Calculated properties

## MnGa2 [P4/mmm, no. 123], manganese-site molybdenum (Mo_Mn), 8.33% Mo-doped
r2SCAN meta-GGA results
cell length a: 4.338 Å
unit-cell parameter c: 2.641 Å
avg. dopant–NN distance (10 neighbors): 2.605 Å
relative change in mean atomic volume: 1.674 %

## ferroelectric LiNbO3 [R3c, no. 161], lithium-site silicon (Si_Li), 1/8 substitution
r2SCAN meta-GGA results
cell length a: 5.116 Å
unit-cell parameter c: 13.92 Å
avg. dopant–NN distance (6 neighbors): 1.813 Å
relative change in mean atomic volume: -0.598 %

## NaMnSi2O6 [C2/c, no. 15]
HSE06 hybrid DFT results
cell length a: 9.506 Å
lattice parameter b: 8.620 Å
unit-cell parameter c: 5.382 Å
experiment: a = 9.513, b = 8.621, c = 5.354 Å (295 K, on the paper's own axes)

## ordered Mg0.5Hg0.5GeAs2 [C2, no. 5]
r2SCAN meta-GGA results
cell length a: 8.432 Å
lattice parameter b: 11.23 Å
unit-cell parameter c: 5.964 Å
calculated density: 5.568 g/cm³
mean nearest-neighbour distance: 2.489 Å
average distance between Ge and its 4 nearest neighbours: 2.444 Å